At the r2SCAN meta-GGA level, Ca2LuBiO6 in P21/c shows a hole eff. mass (b direction) of 2.8 m0, a hole mass 23° off the bc-plane normal of 3.1 m0 and a hole mass along an axis tilted 3° from [10−1] of 4.6 m0.
According to r2SCAN+U, WCdLiF8 in No. 82 has an in-plane (ab) hole effective mass of 6.2 m0.
According to r2SCAN+U, CrSr2SbO6 in No. 14 has a mh* (4° from c*) of 2.4 m0, a hole effective mass at 4° from the a axis of 4.7 m0 and a hole eff. mass (b direction) of 4.7 m0.
At the r2SCAN+rVV10 level, GdDySe2I2 in Pmm2 shows a hole eff. mass (b direction) of 0.78 m0, an effective mass of holes in the c direction of 0.98 m0 and an effective hole mass parallel to a of 1.1 m0.
According to r2SCAN+rVV10, Cd4CsAs3 in No. 123 has an in-plane (ab) hole effective mass of 0.82 m0 and an effective mass of holes in the c direction of 0.58 m0.
According to r2SCAN+rVV10, AcPbKO3 in No. 11 has a m*h (∥ [10−1]) of 1.6 m0, a hole eff. mass (b direction) of 3.8 m0 and a hole mass along an axis tilted 13° from [101] of 4.5 m0.
At the r2SCAN meta-GGA level, ordered BaSr1.5Ca0.5MgSi2O8 in No. 156 shows an in-plane (ab) hole effective mass of 12 m0 and an effective mass of holes in the c direction of 2.8 m0.
At the r2SCAN+rVV10 level, K2Cd2SeS2 in C2/m shows a hole eff. mass (b direction) of 0.41 m0, a hole effective mass at 11° from the a axis of 7.6 m0 and a mh* (11° from c*) of 26 m0.
At the r2SCAN+rVV10 level, C12H12NO2P in No. 4 shows a hole eff. mass (b direction) of 2.2 m0.
At the r2SCAN+rVV10 level, SnSr3S4 in No. 25 shows an effective mass of holes in the c direction of 0.17 m0, an effective hole mass parallel to a of 0.26 m0 and a hole eff. mass (b direction) of 5.6 m0.
According to r2SCAN meta-GGA, NbON in P1 has a hole mass 2° off the bc-plane normal of 0.76 m0, a hole mass mh at 2° off the b-axis of 3.6 m0 and an effective mass of holes in the c direction of 26 m0.
According to r2SCAN+U, MgMn4O8 in R-3m has an in-plane (ab) hole effective mass of 1.3 m0.
According to r2SCAN meta-GGA, MgNa4F6 in No. 167 has an in-plane (ab) hole effective mass of 14 m0 and an effective mass of holes in the c direction of 32 m0.
According to r2SCAN+rVV10, MgSb in No. 61 has an effective mass of holes in the c direction of 0.42 m0, an effective hole mass parallel to a of 0.57 m0 and a hole eff. mass (b direction) of 0.84 m0.
According to r2SCAN+rVV10, SrSHI in No. 186 has an in-plane (ab) hole effective mass of 4.5 m0 and an effective mass of holes in the c direction of 1.4 m0.
At the r2SCAN+U level, Ni2O5S in No. 12 shows an effective hole mass parallel to a of 1.1 m0 and a hole eff. mass (b direction) of 3.0 m0.
At the r2SCAN+rVV10 level, ordered W0.25Mo0.75Te1.5Se0.5 in No. 187 shows an in-plane (ab) hole effective mass of 0.80 m0 and an effective mass of holes in the c direction of 49 m0.
At the r2SCAN meta-GGA level, CsPtCuH6 in P312 shows an in-plane (ab) hole effective mass of 0.61 m0 and an effective mass of holes in the c direction of 8.1 m0.
At the r2SCAN+rVV10 level, VLiP2Se6 in No. 5 shows a hole eff. mass (b direction) of 1.2 m0, a hole band mass in a direction inclined at 4° to [001] of 1.7 m0 and a hole mass 4° off the bc-plane normal of 2.0 m0.
According to r2SCAN meta-GGA, Cu2BiGdO2Se2 in No. 99 has an in-plane (ab) hole effective mass of 1.4 m0 and an effective mass of holes in the c direction of 5.2 m0.
At the r2SCAN meta-GGA level, K2SO4 in No. 62 shows a hole eff. mass (b direction) of 7.1 m0, an effective hole mass parallel to a of 7.5 m0 and an effective mass of holes in the c direction of 12 m0.
According to r2SCAN+rVV10, C10H14ClMnN5O5 in P-1 has a hole effective mass at 4° from the a axis of 44 m0.
According to r2SCAN+rVV10, AuRb2Sb in No. 63 has a hole eff. mass (b direction) of 1.4 m0, an effective hole mass parallel to a of 2.7 m0 and an effective mass of holes in the c direction of 3.0 m0.
According to r2SCAN+rVV10, PbAg2Cs2Br6 in No. 12 has a hole band mass in a direction inclined at 6° to [001] of 0.80 m0, a hole eff. mass (b direction) of 1.2 m0 and a hole mass 6° off the bc-plane normal of 2.0 m0.
According to r2SCAN meta-GGA, NaTlCrO4 in P21/m has a hole band mass in a direction inclined at 2° to [001] of 0.92 m0, a hole mass 2° off the bc-plane normal of 1.7 m0 and a hole eff. mass (b direction) of 5.8 m0.
At the r2SCAN+rVV10 level, C12H7FeNO3S3 in No. 4 shows a hole eff. mass (b direction) of 5.9 m0, a hole mass 6° off the bc-plane normal of 6.7 m0 and a hole band mass in a direction inclined at 6° to [001] of 14 m0.
At the r2SCAN+rVV10 level, K3YPu2Te6 in C2/m shows a hole eff. mass (b direction) of 24 m0.
At the r2SCAN+rVV10 level, DyTlS2 in No. 166 shows an in-plane (ab) hole effective mass of 0.60 m0 and an effective mass of holes in the c direction of 0.20 m0.
According to r2SCAN meta-GGA, VPdSrO5 in No. 2 has a hole band mass in a direction inclined at 3° to [001] of 1.2 m0, a hole mass along an axis tilted 10° from [1−10] of 12 m0 and a hole mass along an axis tilted 24° from [110] of 24 m0.
At the r2SCAN+U level, VInMnF6 in No. 5 shows a hole mass along an axis tilted 9° from [10−1] of 2.7 m0, a hole eff. mass (b direction) of 4.1 m0 and a hole mass along an axis tilted 12° from [101] of 25 m0.
According to r2SCAN+rVV10, SnSe in No. 107 has an in-plane (ab) hole effective mass of 0.14 m0 and an effective mass of holes in the c direction of 0.16 m0. Experimentally, SnSe (orthorhombic Pnma layered) has a hole mass of 0.16 m_e (single crystal, along c, 20 K, ARPES). Experimentally, SnSe (orthorhombic, Pnma) has a hole mass of 0.15 m_e (density-of-states).
At the r2SCAN meta-GGA level, P4ON6 in Pc shows an effective mass of holes in the c direction of 3.3 m0 and a hole eff. mass (b direction) of 3.6 m0.